{"formula": "Co2PtNi3", "sg": "R-3m", "case": "(0001) surface, 18.5 Å film", "xc": "EAM (force field)", "surface energy [J m-2]": 2.32}
{"formula": "Ti2O3", "sg": "Immm", "case": "Zr substituting for Ti, 7.14% Zr", "xc": "r²SCAN+SOC", "electronic density of states near the Fermi level (within about 0.4 eV) [states/eV per atom]": 0.427}
{"formula": "CoCuSnBi", "sg": "P3m1, no. 156", "xc": "SevenNet-l3i5 (machine-learned potential)", "bulk modulus K [GPa]": 92}
{"formula": "Co3AlSi5", "sg": "C2/c", "xc": "r2SCAN", "electronic density of states near the Fermi level (within about 0.4 eV) [states/eV per atom]": 0.455}
{"formula": "Cd5Se2Te3", "sg": "Imm2", "case": "(100) surface, 4.5 Å film", "xc": "HSE06", "calculated lowest direct bandgap [eV]": 2.741}
{"formula": "Mn3GaC", "sg": "R-3m", "xc": "PBEsol", "electronic density of states near the Fermi level (within about 0.4 eV) [states/eV per atom]": 0.875, "degree of spin polarisation around EF [%]": -26.71, "largest local magnetic moment (spin contribution) [μ_B]": 1.215, "experiment": "Mn3GaC (Pm-3m): ordered moment = 1.8 μB (for Mn, neutron diffraction)"}
{"formula": "AlSbSe4", "sg": "C2/m", "case": "neutral Se interstitial, 36-atom cell", "xc": "HSEsol", "electronic density of states near the Fermi level (within about 0.4 eV) [states/eV per atom]": 0.243}
{"formula": "KLaSiSe4", "sg": "P21, no. 4", "case": "bismuth substituting for silicon, 1 in 4", "xc": "HSE06", "calculated widest gap in the density of states around EF [eV]": 1.556, "calculated gap between the highest occupied and lowest unoccupied levels [eV]": 0.822, "total magnetization of the cell [μ_B]": 1, "largest local magnetic moment (spin contribution) [μ_B]": 0.256}